BaO6SrTi2 [Fm-3m] by revPBE+D3 => calculated smallest direct gap 1.88 eV [expt.: BaO6SrTi2 (alloy, Pm-3m): smallest direct gap 3.96 eV (film, optical transmittance)]
BaNaO9P3 [P212121], r2SCAN-optimized structure by DD-RSH-CAM with spin-orbit coupling => calculated smallest direct gap 10.43 eV
CoHoO3 [Pnma] by rev-vdW-DF2 (remark: 4f levels left out) => calculated smallest direct gap 0.40 eV
jeppeite (K2O13Ti6) by vdW-DF-cx => calculated smallest direct gap 2.99 eV [expt.: band gap 3.5 eV (powder)]
GeIn2Na2Se6 [Cc], r2SCAN+rVV10 optimized structure by evGW0 => calculated smallest direct gap 3.20 eV [expt.: optical gap 2.47 eV (at an unstated temperature)]
Bi2Fe4O9 [Pbam], on the r2SCAN+U structure by PBE0 => calculated smallest direct gap 4.37 eV [expt.: Bi2Fe4O9 (Pbam): smallest direct gap 2.8 eV (film, optical)]
Cl3HgTl [Pnma], r2SCAN+rVV10 optimized structure by r2SCAN0 => calculated smallest direct gap 4.40 eV [expt.: band gap 2.74 eV (single crystal, 292 K, optical absorption edge)]
monoclinic GaTe [C2/m] by optB86b-vdW => calculated smallest direct gap 0.74 eV [expt.: band gap 1.7 eV (monoclinic)]
K2Te [Fm-3m] by r2SCAN0 => calculated smallest direct gap 3.85 eV
FeLa4S10Sb2 [Pbcm] by DFT (PBE) => calculated smallest direct gap 0.08 eV
GdScO3 [Pnma] by B3LYP => calculated smallest direct gap 6.34 eV
Hg7InS6Cl5 [P-1], on the r2SCAN+rVV10 structure by HISS => calculated smallest direct gap 3.00 eV
pyrite-type MnSe2 [Pa-3], on the r2SCAN structure by GLLB-SC => calculated smallest direct gap 1.92 eV
LBO (B3LiO5), r2SCAN-optimized structure by QSGW => calculated smallest direct gap 11.60 eV [expt.: band gap 7.75 eV (298 K, direct)]
KInSe2 [C2/c] by r2SCAN+D3 => calculated smallest direct gap 2.11 eV [expt.: KInSe2 (C2/c): optical gap 2.71 eV (at an unstated temperature, from a Tauc plot of absorption, on a film)]
TlTaS3 [Pnma], on the r2SCAN structure by LC-ωPBE => calculated smallest direct gap 5.43 eV [expt.: optical gap 0.78 eV (at an unstated temperature)]
KS8Sb5 [Pc] by HSE06, corrected for spin-orbit coupling => calculated smallest direct gap 2.30 eV [expt.: optical gap 1.82 eV (crystalline)]
ISbTe [C2/m] by hybrid DFT (HSE06) => calculated smallest direct gap 1.68 eV
CdCl2 [R-3m] by HSE06+D3 => calculated smallest direct gap 5.12 eV [expt.: band gap 6.4 eV (single crystal, near-normal-incidence reflectance)]
EuGeLi2S4 [I-42m] by DFT (r2SCAN) => calculated smallest direct gap 0.23 eV
orthorhombic GaLaO3 [Pnma] by r2SCANh => calculated smallest direct gap 5.48 eV [expt.: band gap 4.4 eV (orthorhombic perovskite)]
tetragonal BiOCl [P4/nmm] by hybrid DFT (HSE06) => calculated smallest direct gap 4.27 eV [expt.: smallest direct gap 3.5 eV (298 K, optical absorption)]
alpha-Ag3O4V, r2SCAN-optimized structure by mBJ => calculated smallest direct gap 2.05 eV
willemite-type GeO4Zn2 by B3LYP => calculated smallest direct gap 4.17 eV [expt.: band gap 4.4 eV (powder, diffuse reflectance)]